Simulation summary

1. 15R-ZnS, sheared by +2.25% between the [1-100] and [0001] axes: Stillinger-Weber (force field) strain energy 0.654 meV atom⁻¹, shear stress τ 0.480 GPa
2. BN (Fm-3m): DFT-LDA calculated Eg (direct) 5.869 eV [lab value: BN (hexagonal (layered), P63/mmc): smallest direct gap = 6.42 eV (film, 300 K, photocurrent excitation spectroscopy)]
3. AlGa2BN4 (Cm, no. 8): r2SCAN meta-GGA (remark: doubtful: it includes the strain energy of another functional's geometry) E_form -0.50 eV/atom
4. GeSi3C3Sn (P3m1, no. 156): SCAN (remark: doubtful: it includes the strain energy of another functional's geometry) E_form -0.01 eV/atom
5. In2Si2O7 (C2/m), on the lattice of In2Ge2O7: PBE0@PBE calculated E_gap 4.40 eV
6. Zn4Sb2S (P4/mmm, no. 123): PET-MAD-S 1.6 (machine-learned potential) C44 24.11 GPa
7. rock-salt PbTe, -0.5% equibiaxial strain in (001): PBE0@PBE calculated Eg (direct) 1.558 eV [lab value: unstrained PbTe (rocksalt, Fm-3m): smallest direct gap = 0.32 eV (300 K)]
8. Ni (Im-3m, no. 229): DFT (PBE) (remark: doubtful: the cell is unstable against strain in DFT) C11 143.9 GPa, C12 213.5 GPa, C44 153.2 GPa
9. WSTe (P63mc): GW (G0W0@PBE) calculated E_gap 0.80 eV
10. ZnSiN2 (P3m1, no. 156), -0.8% uniaxial strain parallel to [1-100]: PET-OMAD-S (machine-learned potential) strain energy 0.610 meV atom⁻¹, σ (uniaxial, tension positive) -2.174 GPa
11. TaCuO3 (R-3c, no. 167): MACE-MPA-0 (machine-learned potential) G_VRH 71.91 GPa, aggregate Young's modulus Y (VRH) 193.2 GPa, ω_max(Γ) of the simulation cell 809.2 cm^-1, Hill-averaged Poisson ratio 0.343, polycrystalline longitudinal elastic wave velocity vl 5.942 km/s, speed of sound (shear waves, polycrystal) 2.903 km/s
12. PdCo3GeSi3 (Pm, no. 6): MACE-MPA-0 (machine-learned potential) (remark: without LO-TO splitting) highest-frequency Γ mode without LO–TO splitting 373 cm^-1
13. AlSc4N5 (C2/m, no. 12): DFT (PBE) a-axis length 10.39 Å, lattice parameter b 3.136 Å, unit-cell edge length c 7.682 Å, D_calc 4.207 g/cm^3, average distance from each atom to its closest neighbor 2.187 Å, β (conventional cell) 119.2 deg
14. ZnCd3Se4 (P3m1, no. 156), sheared by +1.5% between the [11-20] and [1-100] axes: DFT (PBEsol) harmonic mean of the directional hole effective masses 0.163 m₀
15. tetragonal SrTiO3 (I4/mcm): DFT (PBEsol) cell volume per atom 11.8 Å^3/atom [lab value: volume = 11.84 Å³/atom (diffraction)]
16. MgZnO2 (R3m), at 6 GPa: DFT (PBEsol) dilatation ΔV/V -4.048 %
17. Mg2SnSiN4 (C2), +3.6% biaxial strain in the (001) plane: DFT (PBE) average electron effective mass 0.23 m₀
18. VNb3C2 (P3m1, no. 156), sheared by +4.5% between the [1-100] and [11-20] axes: MACE-MPA-0 (machine-learned potential) (remark: without LO-TO splitting) highest-frequency Γ mode without LO–TO splitting 580 cm^-1
19. VTaLi2O6 (R3, no. 146): DFT (PBE) D_calc 5.506 g/cm^3, average distance from each atom to its closest neighbor 1.865 Å, a-axis length 5.104 Å, unit-cell edge length c 13.70 Å, average nearest-neighbor distance at the 6-coordinate V site 1.928 Å
20. SrSnTi2O6 (Fm-3m): DFT (PBE) calculated E_gap 1.54 eV
21. LiAgSb2F12 (R-3m, no. 166), pressurized to 5 GPa: HSE06@PBE calculated Eg (direct) 3.670 eV
22. TaZrC2 (P4/mmm, no. 123), sheared by +4.5% between the [001] and [110] axes: PET-OMAD-S (machine-learned potential) lowest zone-centre optic mode frequency (negative when imaginary) 184.3 cm^-1
23. Tm2Pr3Ni2Cd4 (Pbam): DFT (PBE) a-axis length 7.950 Å, lattice parameter b 18.64 Å, unit-cell edge length c 3.617 Å
24. BTaO4 (I41/amd): DFT (PBEsol) a-axis length 6.221 Å, unit-cell edge length c 5.491 Å, D_calc 7.993 g/cm^3, average distance from each atom to its closest neighbor 1.567 Å [lab value: a = 6.213, c = 5.486 Å (zircon type), density = 7.86 g/cm³ (behierite)]
25. In5P2As3 (Imm2, no. 44), +1% equibiaxial strain in (010): DFT (PBE) (remark: without LO-TO splitting) highest-frequency Γ mode without LO–TO splitting 298 cm^-1
26. ZnPtSi2 (P-3m1, no. 164): DFT (PBE) E_form -0.20 eV/atom
27. Na2CO3 (C2/m), +2% uniaxial strain along [001]: DFT (PBEsol) maximum first-shell bond length around carbon 1.297 Å, ⟨ε⊥⟩ -0.361 %
28. Cr3NbTa4C4 (Pm, no. 6), using the Ta4NbMo3C4 cell parameters: r2SCAN+rVV10 density of states within about 0.4 eV of the Fermi energy 0.582 states/eV per atom
29. SiC (P3m1, no. 156), -0.75% equibiaxial strain in (0001): PET-OMat-S (machine-learned potential) cell volume per atom 10.3 Å^3/atom [lab value: unstrained SiC (R3m): volume = 10.35 Å³/atom (diffraction)]
30. InGa2PAs2 (P3m1): r2SCAN meta-GGA G_VRH 40.92 GPa, aggregate Young's modulus Y (VRH) 102.6 GPa, C11 127.7 GPa, C12 40.75 GPa, C13 34.98 GPa
31. SnSi7C8 (R3m, no. 160), -0.5% equibiaxial strain in (0001): DFT (PBE) cell volume per atom 11.1 Å^3/atom
32. NbCuKN2 (P-4m2, no. 115), -0.8% equibiaxial strain in (100): DFT (PBEsol) density of states within about 0.2 eV of the Fermi energy 0.522 states/eV per atom, strain energy 0.865 meV atom⁻¹, mean in-plane normal stress in the tension-positive convention -0.847 GPa